First-principles data

crystal, space group, system, experimental value, theory, remark, result
orthorhombic RbYOS, Pmm2, -, -, MACE-MPA-0 (machine-learned potential), -, lowest optical phonon at the zone centre (negative if imaginary) 48.36 cm⁻¹
h-BN, -, under 3 GPa pressure, BN (P63/mmc) at ambient pressure: volume 9.04 Å³/atom (diffraction), DFT (LDA), -, volume 8.1 Å³/atom
Zn2SbBr, P3m1, -, -, PBE+D3(BJ), -, density 4.799 g/cm³; mean distance to the nearest neighbour 2.604 Å; lattice constant a 4.399 Å; lattice constant c 6.864 Å; mean distance from the Sb site to its 4 nearest neighbours 2.555 Å
tetragonal BaLiTeF, P4/nmm, -, -, DFT-PBE, -, computed smallest direct gap 2.655 eV
rhombohedral Zn3GaAlO6, R3m, -3% axial strain in the [0001] direction, -, DFT-PBEsol, -, lattice constant a 3.185 Å; lattice constant c 40.32 Å; density 5.470 g/cm³; mean distance to the nearest neighbour 1.933 Å; shortest distance from O to its first shell of neighbours 1.839 Å; longest distance from O to its first shell of neighbours 2.033 Å
tetragonal TaP, I4_1md, -1.5% axial strain in the [100] direction, -, DFT-r2SCAN, -, volume 15.7 Å³/atom
zinc-blende TiC, F-43m, -, "TiC (fcc, Fm-3m): density 4.93 g/cm³", DFT (LDA), -, density 3.951 g/cm³; mean distance to the nearest neighbour 2.014 Å; lattice constant a 4.652 Å; mean distance from the Ti site to its 4 nearest neighbours 2.014 Å
MoAl2, I4/mmm, -, -, DFT-PBE, doubtful: the cell is unstable against strain in DFT, elastic constant C11 109.2 GPa; elastic constant C12 199.4 GPa; elastic constant C13 106.6 GPa; elastic constant C33 215.9 GPa; elastic constant C44 79.69 GPa
HfTi3O8, Pm, +2% biaxial strain in the (001) plane, -, HSEsol, -, computed smallest direct gap 4.503 eV
GaAl2N2Sb, P21, -, -, LAK, doubtful: it includes the strain energy of another functional's geometry, formation energy -0.52 eV/atom
trigonal In2AlBi3, P3m1, constrained to the In2AlSb3 lattice, -, DFT-r2SCAN, -, density of states within about 0.2 eV of the Fermi level 0.021 states/eV per atom; shear modulus (Hill average) 19.30 GPa; Young's modulus (Hill average) 52.07 GPa; elastic constant C11 87.27 GPa; elastic constant C12 44.20 GPa; elastic constant C13 39.78 GPa
SnGeS3Se, Ima2, +3% biaxial strain in the (001) plane, -, PBE0, -, computed smallest direct gap 1.601 eV
NiCoRuAl3, P4mm, -, -, PET-OMat-S (machine-learned potential), -, shear modulus (Hill average) 95.23 GPa; Young's modulus (Hill average) 240.9 GPa; elastic constant C11 249.5 GPa; elastic constant C12 133.5 GPa; elastic constant C13 119.5 GPa; elastic constant C33 294.7 GPa
orthorhombic NbW3C4, Imm2, +1.5% isotropic strain within the (100) plane, -, DFT-PBE, -, volume 11.0 Å³/atom
trigonal HgZnSe2, P3m1, -, -, Stillinger-Weber (force field), without LO-TO splitting, highest zone-center phonon 317 cm-1
AgAlS2, P3m1, +1% uniaxial strain along [1-100], -, AM05, -, "energy relative to the unstrained cell 0.549 meV/atom; uniaxial stress, positive in tension 1.014 GPa"
orthorhombic Cs2Au2Br5Cl, Fmm2, -, -, PET-OMat-S (machine-learned potential), without LO-TO splitting, highest zone-center phonon 289 cm-1
MnS2, Pnma, -, MnS2 (Pa-3): formation enthalpy -53.5 kcal/mol (298 K), DFT-PBE, doubtful: it includes the strain energy of another functional's geometry, formation energy -0.58 eV/atom
orthorhombic Sc4Ir2InAl, Pmmm, -, -, LAK, -, density of states within about 0.2 eV of the Fermi level 0.462 states/eV per atom
M'-YTaO4, P2/c, under 15 GPa pressure, "YTaO4 (C2/c) at ambient pressure: optical gap 5.0 eV (single crystal, absorption edge from Tauc plots of polarized transmittance)", DFT-PBE, -, computed smallest direct gap 4.434 eV
rhombohedral In2CN, R-3m, constrained to the Sc2CN lattice, -, PET-OMat-S (machine-learned potential), -, elastic constant C44 101.8 GPa; Poisson's ratio (Hill average) 0.296; longitudinal speed of sound in a polycrystal 6.442 km/s; transverse speed of sound in a polycrystal 3.469 km/s; elastic Debye temperature 500.9 K
Co, Im-3m, -, -, DFT (LDA), doubtful: the cell is unstable against strain in DFT, elastic constant C11 202.8 GPa; elastic constant C12 288.0 GPa; elastic constant C44 162.6 GPa
tetragonal PbCdS2, P4/mmm, under 6 GPa pressure, -, MS2, -, density of states within about 0.2 eV of the Fermi level 0.118 states/eV per atom
tetragonal MgZnO2, P4/nmm, -, "MgZnO2 (alloy, P63mc): band gap 4.5 eV (film)", HSE06@PBE, -, computed smallest direct gap 4.321 eV